1. orthorhombic Mo₂NiW (space group Cmm2), uniaxial [100] strain of -1.6%: GGA-PBE V/N 14.7 Å3/atom
2. tetragonal Cs₂Cu₂Se₄Ti (space group P4₂/mcm), under 2 GPa: GGA-PBEsol relative volume change -5.221 %
3. fluorite-type cobalt disilicide (space group Fm3̄m), biaxially strained by +1.5% in the (001) plane: GFN1-xTB (tight binding) V/N 13.8 Å3/atom; vs measured: unstrained CoSi2 (Fm-3m): volume 12.87 Å³/atom (diffraction)
4. rhombohedral GaIn₂O₆Sc (space group R3), -3.6% (0001) biaxial strain, out-of-plane dimension fixed: GGA-PBE wavenumber of the lowest-lying optical phonon at the Brillouin zone centre (negative if imaginary) 137.4 cm⁻¹
5. C15 Mo₂Zr, biaxially strained by -0.8% in the (001) plane: EAM (force field) energy relative to the unstrained structure 2.613 meV per atom, avg. in-plane stress (+ = tension) -2.914 GPa
6. luzonite-type In3GaAs4 (space group P-43m), +1.5% biaxial strain in the (001) plane: PBE+D3 V/N 27.8 Å3/atom
7. monoclinic aluminium tantalate (AlTaO₄) (space group C2/m), biaxially strained by -1.2% in the (001) plane: GGA-PBEsol computed band gap 4.06 eV
8. tetragonal BiKO₆Ru₂ (space group P4/mmm): MACE-MPA-0 (machine-learned potential) (remark: without LO-TO splitting) highest optical phonon frequency at Γ 677 cm⁻¹